{"compound": "cubic spinel CdIn2O4", "system": "biaxial ε∥ = -3%, (110) plane", "experiment": "unstrained CdIn2O4 (Fd-3m): volume 13.75 Å³/atom (diffraction)", "method": "PBE", "average volume per atom [Å^3/atom]": 14.0}
{"compound": "RhCuAl2", "space_group": "P4/mmm", "method": "r2SCAN", "average volume per atom [Å^3/atom]": 13.1}